DFT results

* Cs2RuF2IBr3 [Fmm2, #42]: r2SCAN meta-GGA volume 34.5 Å³/atom
* Zr3S5Te [P31m]: HSE06+D3 volume 25.2 Å³/atom
* orthorhombic strontium stannate [Pnma, #62]: DFT (PBEsol) volume 13.2 Å³/atom; vs measured: volume 13.13 Å³/atom (diffraction)
* La3Co2Ni4 [C2/m, #12]: r2SCAN meta-GGA volume 18.9 Å³/atom
* In3Au6Bi2Sb [Cm, #8]: r2SCAN meta-GGA volume 24.0 Å³/atom
* zinc-blende magnesium sulfide: DFT (PBEsol) volume 22.5 Å³/atom; vs measured: MgS (Fm-3m): volume 17.61 Å³/atom (diffraction)
* KBiSe2 [R3m, #160]: r2SCAN meta-GGA volume 30.8 Å³/atom; vs measured: KBiSe2 (R-3m): volume 30.22 Å³/atom (298 K, diffraction)
* tricobalt boride [Pnma, #62]: DFT (PBEsol) volume 9.0 Å³/atom; vs measured: volume 9.54 Å³/atom (diffraction)
* LaSn [P21/m]: HSE06 hybrid DFT volume 31.9 Å³/atom
* vacancy-ordered double perovskite cesium hexabromostannate [Fm-3m, #225]: DFT-LDA volume 32.4 Å³/atom
* BaCaAs2 [P-6m2, #187]: DFT (PBEsol) volume 30.4 Å³/atom
* YHfIr2 [Immm, #71]: MACE-MPA-0 (machine-learned potential) (remark: doubtful) volume 19.0 Å³/atom
* SrRh2As2 [I4/mmm, #139]: DFT (PBEsol) volume 19.3 Å³/atom
* Li3Hg2In3Se6S2 [P1, #1]: HISS volume 25.7 Å³/atom
* Zr3SSe5 [Cm, #8]: PET-OMAD-S+D3(BJ) (machine-learned potential) volume 22.3 Å³/atom
* Sr3CaAl4O10 [P1, #1]: DFT (PBEsol) volume 12.1 Å³/atom